DFT results

## Ag₅Sn (P-62m)
HSEsol results
near-Fermi-level density of states (DOS, window half-width ≈ 0.2 eV): 0.263 states/eV per atom

## BaCa₂Pb₃S₆ (C2/m)
GGA-PBEsol results
ε(0): 29

## disodium disulfide (P-6m2)
GGA-PBEsol results
average volume per atom: 22 Å³ per atom
observed: NaS (R-3m): volume = 26.23 Å³/atom (diffraction)

## AuSn₂Sb (R-3m), +3% isotropic strain within the (0001) plane
AM05 results
remark: without LO-TO splitting
highest optical phonon frequency at Γ: 119 cm-1

## MoCo (Pmma)
optB88-vdW results
average volume per atom: 13 Å³ per atom

## ordered Sn₀.₂₅Si₀.₂₅Ge₀.₅ (Pm)
PET-OMAD-S (machine-learned potential) results
highest Γ-point phonon frequency of the simulation cell: 370.3 cm-1
E_mix (ref. SnGe₃ and SnSi₃, both R3m): 2.671 meV per atom

## magnesium dioxide (Pa-3), uniaxial [001] strain of +3%, laterally clamped
AM05 results
lowest zone-centre optic mode frequency (negative when imaginary): 213.8 cm-1

## Sc₃Mn₂Pd (P4/mmm)
HSE results
near-Fermi-level density of states (DOS, window half-width ≈ 0.2 eV): 0.569 states/eV per atom
degree of spin polarisation around EF: -7.44 %
highest spin moment of any atom: 4.409 μB

## Cs₂SrPb₂Se₄ (C2/m), -1.5% biaxial strain in (001), no Poisson relaxation
GGA-PBEsol results
strain energy Es: 2.683 meV per atom
average in-plane stress (tensile positive): -0.845 GPa

## Mn₃ZnC (Pm-3m), +2.4% isotropic strain within the (110) plane
MS-B86bl results
total magnetic moment per atom: 1.9 μB/atom
observed: unstrained Mn3ZnC (cubic perovskite, Pm-3m): saturation moment per atom = 0.942 μB (ferromagnetic cubic phase, extrapolated from 231 K)

## HfNiZn₂ (F-43m)
GGA-PBEsol results
enthalpy of formation: -0.3 eV per atom

## Ta3Mo5 (P4/mmm)
HSE results
remark: doubtful: the k-mesh, or the interpolation on it, may be too coarse
near-Fermi-level density of states (DOS, window half-width ≈ 0.2 eV): 0.415 states/eV per atom

## CuAu-ordered GaAlN2 (P-4m2)
WC results
calculated bandgap energy: 2.9 eV

## ordered NiGa₀.₅Al₀.₅ (P4/mmm)
r²SCAN results
bulk resistivity × MFP, basal plane: 7.132 10⁻¹⁶ Ω m²
product of resistivity and electron mean free path along the c direction: 7.674 10⁻¹⁶ Ω m²

## L10 VPt, +2% isotropic strain within the (001) plane
r2SCAN-L results
near-Fermi-level density of states (DOS, window half-width ≈ 0.2 eV): 0.852 states/eV per atom
Fermi velocity averaged over the Fermi surface: 3.797 10⁵ m/s
strain energy Es: 15.60 meV per atom
average in-plane stress (tensile positive): 8.161 GPa

## lead metatantalate (P4/mmm), +2.25% strain applied along the [001] axis
HSE06+BSE results
refractive index n at 589 nm with electron-hole interaction: 2.509

## Ga3In2Bi5 (I-4m2), +0.8% biaxial strain in the (100) plane
PET-OMat-S (machine-learned potential) results
remark: without LO-TO splitting
highest optical phonon frequency at Γ: 168 cm-1

## CsCl-type PdIn, -0.8% strain applied along the [110] axis
HSE results
lowest zone-centre optic mode frequency (negative when imaginary): 135.8 cm-1

## SrGaInS₄ (P4/nbm)
GGA-PBEsol results
remark: without LO-TO splitting
highest optical phonon frequency at Γ: 370 cm-1

## PdAu (R-3m)
PET-MAD-S 1.6 (machine-learned potential) results
average volume per atom: 16 Å³ per atom

## D022 WNi₃
r²SCAN results
remark: doubtful
intraband plasma frequency ωp (E ∥ c): 2.581 eV

## MgCdZn₂Te₄ (P-42m)
SevenNet-0 (machine-learned potential) results
Voigt–Reuss–Hill shear modulus: 12.12 GPa
VRH Young's modulus: 32.85 GPa
elastic tensor component C11: 47.71 GPa
elastic tensor component C12: 32.34 GPa
elastic tensor component C13: 32.70 GPa
elastic tensor component C33: 48.81 GPa

## Ca₂AuZn₃ (R-3m)
r²SCAN results
phonon resistivity ρph perpendicular to c at T = 300 K: 15.20 μΩ-cm
phonon-limited resistivity along the c axis at 300 K: 15.77 μΩ-cm
EPC constant λ: 0.456
electron mean free path (EMFP) at 300 K: 8.081 nm

## HgZn₂SeTe₂ (Imm2)
GGA-PBEsol results
remark: doubtful: the gap is so narrow that the bands may be inverted
conduction-band effective mass: 0.03 m₀